crystal & space group & system & theory & remark & result & experiment \\
\hline
Zn$_{2}$SnSiO$_{6}$ & R3, #146 & - & HSE06@PBE & - & calculated band gap 4.19 eV & - \\
SnSc2Se4 & - & sheet & DFT (PBEsol) & doubtful & electron affinity (EA) 5.15 eV & - \\
Ge$_{2}$SSe & R$\bar{3}$m, #166 & - & DFT (PBE) & without LO-TO splitting & maximum zone-center phonon frequency (no LO-TO splitting) 192 cm^-1 & - \\
zinc-blende iron mononitride & F$\bar{4}$3m, #216 & pressurized to 3 GPa & DFT (PBEsol) & doubtful & cell volume per atom 9.1 Å3/atom & FeN (F-43m) at ambient pressure: volume = 9.99 Å³/atom (diffraction) \\
α-quartz silicon(IV) oxide & - & - & HSE06@PBE & - & calculated band gap 7.53 eV & band gap = 9.0 eV (quartz, approximate) \\
FeNbO$_{4}$ (ferric niobate) & Cmmm, #65 & biaxially strained by +2% in the (001) plane, cell otherwise fixed & DFT (PBEsol) & not the ground state; doubtful & DOS within ~0.2 eV of E$_{F}$ 0.146 states/eV per atom; degree of spin polarisation around E$_{F}$ -31.85 % & - \\
BaSnO2 & P4mm & - & DFT (LDA) & - & E$_{f}$ -2.18 eV/atom & - \\
CoNiO$_{2}$ & R$\bar{3}$m, #166 & biaxially strained by -3.6% in the (0001) plane & rigid-ion Morse (force field) & - & cell volume per atom 8.9 Å3/atom & - \\